Calculated properties

According to r2SCAN, L12 Ir$_{3}$Ti (Pm-3m, #221) (+1% biaxial strain parallel to (111)) (remark: without LO-TO splitting) has a highest phonon wavenumber at q = 0 (without LO–TO splitting) of 209 1/cm.
At the HSE06+D3 level, Br$_{2}$GeI (C2/m, #12) (under 8 GPa) (remark: without LO-TO splitting) shows a highest phonon wavenumber at q = 0 (without LO–TO splitting) of 345 1/cm.
At the PBEsol level, AlCaPdSi$_{2}$ (I-4m2, #119) (+1.2% biaxial strain parallel to (100)) (remark: without LO-TO splitting) shows a highest phonon wavenumber at q = 0 (without LO–TO splitting) of 429 1/cm.
According to PBEsol, Ac$_{4}$N$_{2}$Te$_{3}$ (C2/m, #12) (remark: without LO-TO splitting) has a highest phonon wavenumber at q = 0 (without LO–TO splitting) of 528 1/cm.
According to PET-OMAD-S (machine-learned potential), MgPtAgIn (F-43m) (remark: without LO-TO splitting) has a highest phonon wavenumber at q = 0 (without LO–TO splitting) of 238 1/cm.
According to r2SCAN, AsNbO$_{5}$ (P4/n, #85) (remark: without LO-TO splitting) has a highest phonon wavenumber at q = 0 (without LO–TO splitting) of 980 1/cm.
At the PET-MAD-S 1.6 (machine-learned potential) level, ordered HgS$_{0.75}$Se$_{0.25}$ (Pmm2, #25) (remark: without LO-TO splitting) shows a highest phonon wavenumber at q = 0 (without LO–TO splitting) of 265 1/cm.
At the r2SCAN level, In$_{6}$O$_{12}$W (R-3, #148) (+1.5% biaxial strain parallel to (0001)) (remark: without LO-TO splitting) shows a highest phonon wavenumber at q = 0 (without LO–TO splitting) of 816 1/cm.
At the PBEsol level, NbSe$_{4}$Y (C2/c, #15) (+1% biaxial strain parallel to (010)) (remark: without LO-TO splitting) shows a highest phonon wavenumber at q = 0 (without LO–TO splitting) of 272 1/cm.
According to PET-OMAD-S (machine-learned potential), AlRu$_{3}$Ti$_{4}$ (P4/mmm, #123) (remark: without LO-TO splitting) has a highest phonon wavenumber at q = 0 (without LO–TO splitting) of 347 1/cm.
At the PBEsol level, BaLaMg$_{2}$ (P4/mmm, #123) (remark: without LO-TO splitting) shows a highest phonon wavenumber at q = 0 (without LO–TO splitting) of 187 1/cm.
According to PET-OMAD-S (machine-learned potential), Cu$_{4}$Te$_{4}$Ti (I-42m, #121) (remark: without LO-TO splitting) has a highest phonon wavenumber at q = 0 (without LO–TO splitting) of 273 1/cm.
At the PBEsol level, Co$_{4}$N (Pm-3m, #221) (remark: without LO-TO splitting) shows a highest phonon wavenumber at q = 0 (without LO–TO splitting) of 648 1/cm.
According to HSE06, hexagonal diamond Si (+1% biaxial strain parallel to (11-20)) (remark: without LO-TO splitting) has a highest phonon wavenumber at q = 0 (without LO–TO splitting) of 518 1/cm. In experiments on unstrained Si (4-layer polytype, P63/mmc), the highest zone-centre phonon is 516 cm⁻¹ (powder, Raman at room temperature).
According to rVV10, Bi$_{2}$GeTe$_{4}$ (R-3m, #166) (-1.2% strain applied along the [1-100] axis) (remark: without LO-TO splitting) has a highest phonon wavenumber at q = 0 (without LO–TO splitting) of 141 1/cm. Experiment gives unstrained Bi2GeTe4 (R-3m) a highest zone-centre phonon of 152 cm⁻¹ (single crystal, 300 K, Raman scattering).
According to PBEsol, Cs3PS3 (R3m) (-0.75% uniaxial strain along [1-100]) (remark: without LO-TO splitting) has a highest phonon wavenumber at q = 0 (without LO–TO splitting) of 440 1/cm.
At the PET-MAD-S 1.6 (machine-learned potential) level, Be2CdSSe2 (Cmc21) (on the lattice of Be2ZnSSe2) (remark: without LO-TO splitting) shows a highest phonon wavenumber at q = 0 (without LO–TO splitting) of 605 1/cm.
At the optB88-vdW level, HfZrS2Te2 (P3m1) (remark: without LO-TO splitting) shows a highest phonon wavenumber at q = 0 (without LO–TO splitting) of 287 1/cm.
According to r2SCAN, CaCdSr (P4/nmm, #129) (remark: without LO-TO splitting) has a highest phonon wavenumber at q = 0 (without LO–TO splitting) of 203 1/cm.
At the HSE06 level, MgTiF6 (R-3) (remark: without LO-TO splitting) shows a highest phonon wavenumber at q = 0 (without LO–TO splitting) of 683 1/cm.
At the PET-OMat-S (machine-learned potential) level, AlCMo$_{2}$ (R-3m, #166) (remark: without LO-TO splitting) shows a highest phonon wavenumber at q = 0 (without LO–TO splitting) of 610 1/cm.
According to r2SCAN, AsBGaSb (P3m1, #156) (remark: without LO-TO splitting) has a highest phonon wavenumber at q = 0 (without LO–TO splitting) of 634 1/cm.
According to PBEsol, ordered Zn$_{2}$BiI$_{0.5}$Br$_{0.5}$ (I-4, #82) (remark: without LO-TO splitting) has a highest phonon wavenumber at q = 0 (without LO–TO splitting) of 204 1/cm.
At the SevenNet-0 (machine-learned potential) level, BiF$_{5}$OTl$_{2}$ (I4mm, #107) (in the unit cell of Cs$_{2}$BiOF$_{5}$) (remark: without LO-TO splitting) shows a highest phonon wavenumber at q = 0 (without LO–TO splitting) of 608 1/cm.
At the r2SCAN level, Ag2ScBO4 (I-4) (+3.6% shear strain between [100] and [001]) (remark: without LO-TO splitting) shows a highest phonon wavenumber at q = 0 (without LO–TO splitting) of 859 1/cm.
At the PET-OMAD-S+D3(BJ) (machine-learned potential) level, Ag3VSSe3 (R3m) (remark: without LO-TO splitting) shows a highest phonon wavenumber at q = 0 (without LO–TO splitting) of 391 1/cm.
At the PBEsol level, NTi$_{2}$ (R-3m, #166) (under 8 GPa) (remark: without LO-TO splitting) shows a highest phonon wavenumber at q = 0 (without LO–TO splitting) of 665 1/cm.
According to PET-OMAD-S (machine-learned potential), AsCaHMg (P4/nmm, #129) (remark: without LO-TO splitting) has a highest phonon wavenumber at q = 0 (without LO–TO splitting) of 903 1/cm.
At the rev-vdW-DF2 level, Co$_{2}$GaZn (Fm-3m, #225) (remark: without LO-TO splitting) shows a highest phonon wavenumber at q = 0 (without LO–TO splitting) of 262 1/cm.
According to r2SCAN, Zn4AsPN6 (Cm) (+2% biaxial strain in the (010) plane) (remark: without LO-TO splitting) has a highest phonon wavenumber at q = 0 (without LO–TO splitting) of 928 1/cm.
According to r2SCAN, ferroelectric LiNbO3 (R3c) (+2% biaxial strain in the (0001) plane) (remark: without LO-TO splitting) has a highest phonon wavenumber at q = 0 (without LO–TO splitting) of 882 1/cm. In the lab, unstrained LiNbO3 (R-3) shows a highest zone-centre phonon of 738 cm⁻¹ (powder, Raman scattering).
At the BEEF-vdW level, D022 Ni$_{3}$Ta (I4/mmm, #139) (-3.6% biaxial strain parallel to (001)) (remark: without LO-TO splitting) shows a highest phonon wavenumber at q = 0 (without LO–TO splitting) of 278 1/cm.